* NaMgNbO4 [C2, No. 5]: r²SCAN ρ 3.73 g/cm3, energy above the convex hull of competing phases 86 meV per atom, cohesive energy per atom 5.66 eV atom⁻¹
* trilithium borate [R3m, No. 160]: r²SCAN ρ 2.16 g/cm3, cohesive energy per atom 5.17 eV atom⁻¹
* HfAuAl [R3m, No. 160]: r²SCAN calculated band-gap energy 0.00 eV
* VMoF6 [R-3, No. 148]: r²SCAN ρ 4.13 g/cm3, cohesive energy per atom 4.89 eV atom⁻¹
* LaPtSn [F-43m, No. 216]: r²SCAN cell volume per atom 27.0 Å³ per atom; vs observed: LaPtSn (Pnma): volume = 23.63 Å³/atom (diffraction)
* Cs2MgI4 [Fd-3m, No. 227]: HSE06 calculated direct band gap 4.25 eV
* CoVO4 [Cmcm]: r2SCAN+U cell volume per atom 10.6 Å³ per atom
* BaRu4B4 [P42/n, No. 86]: PBE cell volume per atom 13.2 Å³ per atom
* CsZn4Sb3 [P4/mmm, No. 123]: r²SCAN cell volume per atom 28.0 Å³ per atom
* NiVF6 [R-3, No. 148]: r2SCAN+rVV10 highest magnetic moment on any atom 1.71 μB, saturation magnetization 0.00 T, energy of the lowest non-ferromagnetic order relative to the ferromagnetic state -20 meV per magnetic atom
* MgHfTe3 [Fddd, No. 70]: r2SCAN+rVV10 cell volume per atom 29.5 Å³ per atom
* KLi2P [R-3m, No. 166]: r²SCAN formation energy per atom -0.66 eV atom⁻¹
* Tl2AgCoF6 [Fm-3m, No. 225]: r²SCAN cell volume per atom 15.1 Å³ per atom
* MnCr2Se4 [Fd-3m], transition: Curie: r2SCAN fit to orders mean-field Curie temperature from energy mapping 302 K, Curie–Weiss temperature ΘCW from exchange parameters fitted to magnetic orderings 221 K, magnon bandwidth from energy mapping 84 meV
* dilithium metasilicate [C2/m, No. 12]: PBE cell volume per atom 7.8 Å³ per atom; vs observed: Li2SiO3 (Cmc21): volume = 9.83 Å³/atom (298 K, diffraction)
* Tl5Pd2F13 [Cmmm, No. 65]: r²SCAN ρ 7.89 g/cm3, energy above the convex hull of competing phases 3 meV per atom, cohesive energy per atom 3.34 eV atom⁻¹
* CsCaCo4As4 [P4/mmm, No. 123]: r²SCAN highest magnetic moment on any atom 1.01 μB, saturation magnetization 0.00 T, absolute spin polarisation at the Fermi level 0.0 %, energy of the lowest non-ferromagnetic order relative to the ferromagnetic state -20 meV per magnetic atom
* ferripyrophyllite (FeSi2O5(OH)) [P-1, No. 2]: r2SCAN+U highest magnetic moment on any atom 4.05 μB, saturation magnetization 0.00 T, energy of the lowest non-ferromagnetic order relative to the ferromagnetic state -1 meV per magnetic atom
* LaYCl6 [P-3, No. 147]: HSE06 calculated band-gap energy 5.51 eV
* CuNiTe2O8 [P21/c]: HSE06 highest magnetic moment on any atom 1.72 μB, saturation magnetization 0.00 T, energy of the lowest non-ferromagnetic order relative to the ferromagnetic state -10 meV per magnetic atom
* RbMgP [P4/nmm, No. 129]: G0W0 with the Bethe-Salpeter equation (from r2SCAN) calculated Eg^opt (G0W0+BSE) 2.64 eV, lowest direct excitonic transition energy from G₀W₀ and the Bethe–Salpeter equation 2.72 eV, calculated exciton binding energy Eb accounted for in the optical band gap 0.18 eV
* ferrous molybdate [F-43m, No. 216]: PBE cell volume per atom 25.8 Å³ per atom
* IrTeI [P21/c, No. 14]: r2SCAN+rVV10 formation energy per atom -0.13 eV atom⁻¹
* RbTlTe [P4/nmm, No. 129]: r2SCAN+rVV10 formation energy per atom -0.76 eV atom⁻¹
* TlBr2 [I41/a, No. 88]: r2SCAN+rVV10 ρ 5.73 g/cm3, energy above the convex hull of competing phases -4 meV per atom, cohesive energy per atom 2.48 eV atom⁻¹
* CeCoAl2 [Cmcm, No. 63]: r²SCAN highest magnetic moment on any atom 1.11 μB, saturation magnetization 0.00 T, absolute spin polarisation at the Fermi level 0.0 %
* GaMoO3 [R-3, No. 148], transition: Néel: r2SCAN linear response, Monte Carlo Néel point calculated by the linear-response method 768 K
* BaMn(CO3)2 [R-3c]: r²SCAN ρ 4.02 g/cm3, energy above the convex hull of competing phases 11 meV per atom, cohesive energy per atom 5.84 eV atom⁻¹
* ZnBeGe2N4 [I-42m, No. 121]: r²SCAN ρ 5.64 g/cm3, energy above the convex hull of competing phases 35 meV per atom, cohesive energy per atom 4.54 eV atom⁻¹
* iron trichloride [Fddd, No. 70]: r2SCAN+U+rVV10 (remark: the magnetic order is undecided) magnetic moment 1.25 μ_B/atom
* Bi2HgO2S2 [C2/m, No. 12]: r2SCAN+D4 cell volume per atom 20.7 Å³ per atom
* BeCN2 [Cm, No. 8]: r2SCAN+rVV10 cell volume per atom 9.1 Å³ per atom